In the lab, unstrained Si3N4 (P63/m) shows a volume of 10.40 Å³/atom (295 K, diffraction). When beta-silicon nitride (-2.4% equibiaxial strain in (0001)) is calculated with GFN1-xTB (tight binding), the volume is 11 Å³/atom.

When TiTa3O8 [P4/mmm] is calculated with DFT-PBE, the volume is 10 Å³/atom.

We ran PET-OMat-S (machine-learned potential) on Zr6CN5 [P2/m] and found that its volume is 12 Å³/atom.

When PtCu4Al2 [R3m] (-0.8% uniaxial strain along [0001]) is calculated with DFT-PBEsol, the volume is 13 Å³/atom.